1. orthorhombic TiPO4 [Cmcm, #63], -1% equibiaxial strain in (010): PBEsol lattice constant a 5.427 Å, lattice constant b 8.106 Å, lattice constant c 5.763 Å, density 3.743 g/cm³, mean distance to the nearest neighbour 1.619 Å, shortest distance from O to its first shell of neighbours 1.531 Å; vs measured: TiPO4 (Cmcm): a = 5.298, b = 7.911, c = 6.347 Å (diffraction, on the paper's own axes)
2. hexagonal AlBN2 [P-6m2, #187]: PBE+D3(BJ) volume 12.2 Å³ per atom
3. orthorhombic MgCaF4 [Cmcm, #63]: PBE+D3 formation energy -3.80 eV per atom
4. NaBa2Ta3O10 [P4/mmm]: PBE formation energy -2.83 eV per atom
5. monoclinic ZrSe2 [P21/c, #14]: r2SCAN+D3(BJ) bulk modulus 60 GPa
6. Ni4SiGe3 [Pm], +2% biaxial strain in the (001) plane: PBE volume 13.6 Å³ per atom
7. Zr5CN4 [R-3m], +0.8% biaxial strain in the (10-10) plane: PBEsol density of states within about 0.2 eV of the Fermi level 0.329 states/eV per atom, energy relative to the unstrained cell 2.233 meV/atom, mean in-plane stress, positive in tension 3.781 GPa
8. cubic RhMn [Pm-3m, #221]: PBEsol volume 13.3 Å³ per atom; vs measured: volume 14.20 Å³/atom (diffraction)
9. AgCuCl2 [P3m1], +3.6% biaxial strain in the (0001) plane, other dimensions held: r²SCAN (remark: doubtful) hole mass (harmonic mean over directions) 1.318 m_e
10. tetragonal GeTiO4 [P-4m2, #115]: PBEsol static dielectric constant 33.5
11. rhombohedral Zn6SSe5 [R3, #146]: BLYP calculated smallest direct gap 1.425 eV
12. alpha-Nb2C [Pnma, #62], +0.8% [010] uniaxial strain: vdW-DF-cx calculated band gap 0.00 eV; vs measured: unstrained NbC0.5 (alloy, orthorhombic): band gap 0 eV (a metal, no gap)
13. monoclinic ZrHfO4 [P21/c, #14]: PBEsol formation energy -3.54 eV per atom
14. orthorhombic Al2GaIn2P5 [Imm2, #44]: PET-OMat-S (machine-learned potential) formation energy -0.42 eV per atom
15. orthorhombic AlGaMn4B4 [Cmmm, #65], +2% equibiaxial strain in (010): PBEsol (remark: doubtful) energy relative to the unstrained cell 8.457 meV/atom
16. monoclinic B6N5P [Cm, #8], -0.8% equibiaxial strain in (001): r2SCAN+rVV10 calculated band gap 0.00 eV
17. tetragonal InGa2YN4 [I-4m2, #119]: PBEsol (remark: doubtful: the gap is so narrow that the bands may be inverted) electron effective mass 0.06 electron masses
18. orthorhombic Zr3CeO8 [Amm2, #38]: rev-vdW-DF2 (remark: doubtful) electron effective mass 5.54 electron masses
19. tetragonal AlInN2 [P-4m2, #115]: GW (G0W0@PBE) calculated smallest direct gap 2.024 eV; vs measured: Al0.5In0.5N (alloy, wurtzite, P63mc): optical gap 2.56 eV (film, sputtered on sapphire, degenerate n-type 10^20-10^21 cm-3, Burstein-Moss shifted)
20. monoclinic VNbO5 [Cc, #9]: PBE lattice constant a 12.44 Å, lattice constant b 4.841 Å, lattice constant c 5.589 Å, density 4.553 g/cm³, mean distance to the nearest neighbour 1.785 Å, β of the conventional cell 103.9 °
21. tetragonal Hg5Se4Te [I-4m2, #119], +1% [001] uniaxial strain: Stillinger-Weber (force field) (remark: without LO-TO splitting) highest zone-center phonon 213 cm⁻¹
22. cubic Mn2Au2OF6 [Fd-3m, #227]: PBE+U magnetic moment 0.73 μB per atom
23. BaMgF4 [R-3m]: r2SCAN0 calculated band gap 8.63 eV; vs measured: BaMgF4 (Cmc21): optical gap 9.5 eV (absorption onset from transmission and excitation spectra)
24. tetragonal ZrHfPb2O6 [P4mm, #99], +2% equibiaxial strain in (100): PET-OMat-S (machine-learned potential) volume 15.1 Å³ per atom
25. In6Al2P7As [P3m1]: PBEsol+D3(BJ) hole mass (harmonic mean over directions) 0.201 m_e
26. rhombohedral Hf2BiNaO6 [R3, #146], at p = 4 GPa: HSEsol calculated smallest direct gap 4.174 eV
27. MnFeNi2 [Imm2], +1% biaxial strain in the (100) plane, other dimensions held: PBEsol density of states within about 0.4 eV of the Fermi level 1.376 states/eV per atom, largest spin moment on one atom 2.410 μB, energy relative to the unstrained cell 2.529 meV/atom, mean in-plane stress, positive in tension 3.619 GPa
28. tetragonal TiNbSn2O6 [I4mm, #107]: RPBE density of states within about 0.2 eV of the Fermi level 0.233 states/eV per atom
29. monoclinic Al3GaZn2O8 [Cm, #8], (001) biaxial strain, ε_∥ = +1.5%, ε_⊥ = 0: PBEsol+D3(BJ) electron effective mass 0.27 electron masses
30. CrNbVN3 [P-62m]: revPBE density of states within about 0.4 eV of the Fermi level 0.348 states/eV per atom, spin polarisation near the Fermi level 30.03 %, largest spin moment on one atom 1.256 μB
31. monoclinic Al4Co3 [Cm, #8]: r²SCAN density of states within about 0.2 eV of the Fermi level 0.576 states/eV per atom
32. In2TeSe, freestanding sheet, +2% in-plane uniaxial strain perpendicular to the shortest lattice vector, other dimensions fixed: LDA (remark: doubtful) electron affinity 4.43 eV